formula  symmetry  case  theory  remark  result  observed
cubic V₆IrSi  F4₁32  (211) face  r²SCAN  -  specific surface energy 2.99 J/m2  -
tetragonal AgCuHgSnTe₄  I4̄  (101) face  the study of adsorption in HSE06 (starting from r2SCAN+rVV10's structures)  -  adsorption energy E_ads of O at the HSE06 level 1.71 eV  -
hexagonal Ba₄Nb₂O₉  P6₃/m  -  HSE  -  theoretical energy band gap 5.16 eV  -
tetragonal LiCuGa₂Te₄  I4̄  (100) face  the study of adsorption in HSE06 (starting from r2SCAN's structures)  -  ΔE_ads(CO) at the HSE06 level -0.44 eV  -
trigonal YAlTeO₆  P312  -  r²SCAN  -  shear elastic modulus 86 GPa; Young's modulus of elasticity 219 GPa  -
triclinic CuGa₇Si₈O₂₈  P1  -  r²SCAN  -  bulk modulus K 127 GPa  -
HgCd3Te4  P-4m2  -  GGA-PBEsol  -  net magnetization 0.00 μB per atom  -
orthorhombic Zr₂Se  Pnma  -  r²SCAN  -  net magnetization 0.00 μB per atom  -
cubic Rh₃₄CS₃₀  Pm3̄m  NSP calculation  r²SCAN  -  volume per atom 15.2 Å^3/atom  -
Rh3Pb2Sb  Cmcm  (010) surface  RPBE  -  energy of oxygen adsorption with the revised Perdew–Burke–Ernzerhof (RPBE) functional 1.10 eV; energy of nitrogen adsorption with the revised Perdew–Burke–Ernzerhof (RPBE) functional 1.02 eV; DFT-RPBE ΔΔE_ads(N − O) -0.081 eV  -
cubic ordered W₀.₅Mo₀.₅  Fd3̄m  P interstitial defect  r²SCAN  -  relaxation volume of one P interstitial 20.3 Å³; change in total magnetization of the cell upon insertion of one P atom 0.00 μB  -
orthorhombic CsIn₂Br₃  Pmc2₁  -  r2SCAN+rVV10  -  ΔE_f -1.15 eV/atom  -
hexagonal GdPd₂Al₃  P6/mmm  (112̄0) face  r²SCAN  -  specific surface energy 1.56 J/m2  -
beta-SiC  -  vanadium substitutional on Si  the study of a defect (r2SCAN, against HSE06's band edges, with one trapped carrier's self-interaction removed)  -  ΔE_f of the defect at midgap under optimal growth conditions for its formation 2.32 eV  -
V64CuAl31C32  P-6m2  -  r²SCAN  -  net magnetization 0.00 μB per atom  -
monoclinic Cs₃Eu₄AgMo₈O₃₂  C2  -  r²SCAN  the magnetic order is undecided  maximum on-site magnetic moment 5.95 μB; magnetic polarization J 0.35 T; energy of the lowest non-ferromagnetic order relative to the ferromagnetic state 0.0 meV per magnetic atom  -
SrPd3Bi2  C2/m  -  r²SCAN  -  volume per atom 23.3 Å^3/atom  -
Ruddlesden-Popper Ba₂ZrO₄  I4/mmm  -  G0W0@r2SCAN (with r2SCAN's spin-orbit coupling added)  -  theoretical spin-orbit-corrected G0W0 minimum direct gap 5.36 eV; theoretical energy difference between the lowest direct and fundamental quasiparticle gaps (G₀W₀ including spin–orbit coupling) 0.16 eV  -
WPd2  Immm  -  r²SCAN  -  volume per atom 14.8 Å^3/atom  -
K3Cr(O2)4  I-42m  -  r2SCAN+U  -  volume per atom 14.1 Å^3/atom  volume = 14.14 Å³/atom (173 K, diffraction)
orthorhombic HoCuS₂  Pnma  (011) face  r²SCAN  perhaps lowered by a distortion  specific surface energy 0.58 J/m2  -
orthorhombic MoPt₂  Immm  (110) face  RPBE  -  energy of hydrogen adsorption with the revised Perdew–Burke–Ernzerhof (RPBE) functional -0.36 eV  -
monoclinic CuHg₁₂Cd₁₁O₂₄  C2/m  (101̄) face  r²SCAN  -  ionization potential (IP) 5.78 eV  -
tetragonal MgCdSn₂As₄  I4̄  Zn substitutional on Cd  the study of a defect (r2SCAN+rVV10, against HSE06's band edges)  -  ΔE_f of the defect at midgap under optimal growth conditions for its formation 0.13 eV; defect formation energy at mid-gap on the lowest-energy site under the most favorable growth conditions 0.13 eV  -
tetragonal TiNi₂Rh  P4/mmm  -  r²SCAN  -  mass density 9.03 g cm⁻³; energy relative to competing phases -14 meV atom⁻¹; cohesive energy 5.40 eV/atom; N(E_F) 0.44 per eV per atom  -
cubic ordered Hg₀.₂₅Cd₀.₇₅Se  P4̄3m  -  G0W0@r2SCAN  -  theoretical difference between the direct and fundamental G0W0 band gaps without excitonic effects 0.00 eV  -
orthorhombic SrZrO₃  Cmcm  -  HSE  -  volume per atom 13.8 Å^3/atom  SrZrO3 (Pnma): volume = 13.79 Å³/atom (diffraction)
orthorhombic Mg₂Au₅Al  Pbam  (201) face  r²SCAN  on (201), next to Au and Mg  r²SCAN barrier height E_b for dissociative chemisorption of gaseous H₂ 0.679 eV; H₂ dissociation TS energy (r2SCAN) 0.68 eV  -
tetragonal Ti₆ON₂  P4₂/mnm  -  r²SCAN  -  mass density 4.99 g cm⁻³; energy relative to competing phases 11 meV atom⁻¹; cohesive energy 6.13 eV/atom; N(E_F) 0.41 per eV per atom  -
monoclinic Tl₂ThTe₃  C2/m  -  r²SCAN  -  net magnetization 0.00 μB per atom  -
tetragonal Cu₂BeGeS₄  I4̄2m  -  r²SCAN  -  ΔE_f -0.60 eV/atom  -
Au2RhIn  P4/mmm  -  r²SCAN  -  ΔE_f -0.24 eV/atom  -